{"formula": "tetragonal Ga₂CS", "sg": "I4̄2d", "case": "keeping the Al₂CS lattice", "xc": "DFT-r2SCAN", "static dielectric constant ε_0": 11.6}
{"formula": "rhombohedral TlBiTe₂", "sg": "R3m", "xc": "PET-OMat-S (machine-learned potential)", "enthalpy of formation [eV per atom]": -0.30}
{"formula": "Co2RhAl3", "sg": "P4/mmm", "xc": "r2SCAN+rVV10", "DOS within ~0.2 eV of E_F [states/eV per atom]": 0.290, "degree of spin polarisation around E_F [%]": 40.72, "largest atomic spin magnetic moment [μ_B]": 0.423}
{"formula": "Ti2InGa", "sg": "P4/mmm", "xc": "HISS", "lowest Γ-point phonon frequency excluding acoustic modes (imaginary reported as negative) [cm⁻¹]": 107.4}
{"formula": "CaZnO2", "sg": "Cmcm", "xc": "DFT-PBEsol", "enthalpy of formation [eV per atom]": -2.19}
{"formula": "hexagonal Ni₂InSn", "sg": "P6₃/mmc", "xc": "DFT-HSE06", "computed band gap [eV]": 0.00}
{"formula": "La2In2SiGe3", "sg": "P3m1", "xc": "DFT-r2SCAN", "DOS within ~0.4 eV of E_F [states/eV per atom]": 0.331, "maximum zone-centre vibrational frequency of the computational cell [cm⁻¹]": 215.2, "mixing enthalpy with respect to P3̄m1 LaInSi₂ and P3̄m1 LaInGe₂ [meV atom⁻¹]": -7.669}
{"formula": "tetragonal TiNb₂Rh₃", "sg": "P4/mmm", "xc": "SevenNet-l3i5 (machine-learned potential)", "C44 [GPa]": 58.27, "VRH Poisson's ratio": 0.418, "polycrystalline longitudinal sound velocity [km/s]": 5.350, "aggregate shear-wave velocity V_S [km/s]": 2.006, "Θ_D (elastic) [K]": 270.7}
{"formula": "rocksalt BP", "xc": "GFN1-xTB (tight binding)", "atomic volume [Å^3/atom]": 10.6, "experiment": "BP (F-43m): volume = 11.77 Å³/atom (diffraction)"}
{"formula": "trigonal Nb₆CN₅", "sg": "P3̄1m", "xc": "HSE12", "computed band gap [eV]": 0.00}
{"formula": "tetragonal Hf₂RuRh", "sg": "P4/mmm", "xc": "DFT-HSE06", "DOS within ~0.2 eV of E_F [states/eV per atom]": 0.456, "average Fermi velocity [10⁵ m/s]": 5.312}
{"formula": "tetragonal InAl₂P₂Sb", "sg": "I4̄m2", "xc": "BEEF-vdW", "enthalpy of formation [eV per atom]": -0.29}
{"formula": "triclinic BeAg₂GeTe₃Se", "sg": "P1", "case": "biaxially strained by -1.5% in the (001) plane", "xc": "DFT-r2SCAN", "remark": "without LO-TO splitting", "top zone-centre optical mode [cm⁻¹]": 461}
{"formula": "TiSi6C7", "sg": "R3m", "xc": "DFT-r2SCAN", "computed band gap [eV]": 1.12}
{"formula": "InAl4P4Sb", "sg": "R3m", "xc": "GAM", "enthalpy of formation [eV per atom]": 0.11}
{"formula": "cubic InSnBi", "sg": "F4̄3m", "xc": "PET-OMat-S (machine-learned potential)", "remark": "without LO-TO splitting", "top zone-centre optical mode [cm⁻¹]": 95}
{"formula": "Cd5MgSSe5", "sg": "R3", "xc": "DFT-PBEsol", "enthalpy of formation [eV per atom]": -0.69}
{"formula": "SrMgZn2HF7", "sg": "Amm2", "xc": "DFT-PBEsol", "atomic volume [Å^3/atom]": 12.8}
{"formula": "monoclinic GeSnS₂Se₂", "sg": "Cm", "xc": "rVV10", "remark": "without LO-TO splitting", "top zone-centre optical mode [cm⁻¹]": 299}
{"formula": "tetragonal LiZn₂GaSe₄", "sg": "I4̄2m", "xc": "HISS", "computed band gap [eV]": 3.22}
{"formula": "TiPt2S2Se4", "sg": "P3m1", "xc": "rVV10", "remark": "without LO-TO splitting", "top zone-centre optical mode [cm⁻¹]": 299}
{"formula": "hexagonal ZrPdGe", "sg": "P6̄m2", "xc": "DFT-HSE06", "remark": "doubtful: it includes the strain energy of another functional's geometry", "enthalpy of formation [eV per atom]": -0.95}
{"formula": "IrCo2Ga3", "sg": "P4/mmm", "xc": "DFT-HSE06", "net spin moment [μ_B/atom]": 0.36}
{"formula": "monoclinic BaC₂N₂Se₂", "sg": "C2/c", "xc": "DFT-r2SCAN", "hole eff. mass (directional harmonic avg.) [m_e]": 2.458}